Calculated properties

formula; space group; system; theory; remark; result; expt.
tetragonal BaCuSF; P4/nmm, No. 129; -; r2SCAN+rVV10; -; total magnetic moment per atom 0.0 μB/atom; -
SiOS; Cmc21; -; r2SCAN+rVV10; -; "frequency of the lowest Γ-point optical mode 128 cm^-1; ω_max(Γ) with LO–TO splitting 1177 cm^-1"; -
rhombohedral Ti2CO; R-3m, No. 166; -; PBEsol; -; "resistivity of a square wire of width 8 nm at 300 K 18.0 micro-ohm cm; weight resistivity due to phonon scattering (T = 300 K) 69.2 μΩ cm g/cm³"; -
rhombohedral Ca2Pd3Zn; R-3m, No. 166; -; PBEsol; -; V/N 18 Å^3/atom; -
Rb6ZnS4; P63mc; -; r2SCAN+rVV10; -; "calculated density 3.36 g/cm^3; decomposition energy ΔE_d (compound minus competing phases) -14 meV atom⁻¹; cohesive energy (E_coh) 2.98 eV atom⁻¹"; -
triclinic NH3OF4; P1, No. 1; no spin; r2SCAN+rVV10; -; V/N 10 Å^3/atom; -
cubic RaAgCoF6; F-43m, No. 216; -; r2SCAN+U; -; formation energy per atom -2.6 eV atom⁻¹; -
orthorhombic Zn2(SeO3)Cl2; Pccn, No. 56; -; r2SCAN+D4; -; "calculated density 3.74 g/cm^3; decomposition energy ΔE_d (compound minus competing phases) -1 meV atom⁻¹"; density = 3.64 g/cm³ (α, orthorhombic, calculated from X-ray cell)
SrRhTl3; I4mm; -; r2SCAN; -; "calculated density 9.56 g/cm^3; decomposition energy ΔE_d (compound minus competing phases) 43 meV atom⁻¹; cohesive energy (E_coh) 2.95 eV atom⁻¹; density of states at the Fermi energy 0.48 per eV per atom"; -
tetragonal Na2HgSiS4; I-4, No. 82; -; r2SCAN+rVV10; -; formation energy per atom -0.9 eV atom⁻¹; -
Cs2TlHgBr4Cl2; I4/mmm; -; r2SCAN+rVV10; -; V/N 34 Å^3/atom; -
CuAu-ordered CuInS2; P-4m2, No. 115; -; r2SCAN; -; V/N 21 Å^3/atom; CuInS2 (I-42d): volume = 21.22 Å³/atom (diffraction)
Ca3MgSi2; Pmc21; -; HSE06; -; computed bandgap energy 0.4 eV; -
InN; F-43m; -; r2SCAN+rVV10; -; formation energy per atom -0.1 eV atom⁻¹; InN (P63mc): formation enthalpy = -0.104 eV/atom (298 K)
CuC4N3; Cc; -; r2SCAN; -; decomposition energy ΔE_d (compound minus competing phases) 424 meV atom⁻¹; -
L12 Fe3Ni; -; -; r2SCAN; -; V/N 12 Å^3/atom; -
trigonal Si5N7; P-3, No. 147; -; r2SCAN; -; total magnetic moment per atom 0.0 μB/atom; -
cubic LiTiCoSn; F-43m, No. 216; -; r2SCAN+rVV10; -; "largest principal effective mass of holes 1.43 mₑ; VB1–VB2 splitting at the VBM 0.00 eV; smallest splitting between the lowest and next conduction bands near the conduction band minimum 0.29 eV; minimum splitting between the top two valence bands near the VBM 0.00 eV; n-type Fermi surface complexity factor N_v*K* 3.5"; -
cubic K2Sn2O3; -; -; r2SCAN+rVV10 with independent particles and HSE06's gap, where absorption reaches 1 per μm; by direct transitions alone, 0.05 eV above the indirect gap; E(α = 1 μm⁻¹) 1.80 eV; -
hexagonal Cs2KAs; P63/mmc, No. 194; -; r2SCAN+rVV10; -; formation energy per atom -0.5 eV atom⁻¹; -
trigonal ZrGe2O6; P-31m, No. 162; -; r2SCAN; -; total magnetic moment per atom 0.0 μB/atom; -
rhombohedral AgPb3SbTe5; R3m, No. 160; -; r2SCAN+rVV10; -; computed bandgap energy 0.5 eV; -
tetragonal BaB2Se4; I4/m, No. 87; -; r2SCAN+rVV10; -; computed bandgap energy 2.5 eV; -
delafossite CuAlO2; R-3m, No. 166; -; r2SCAN; -; static dielectric constant 9; static permittivity = 5.5 (single crystal, along c, polarized infrared reflectance)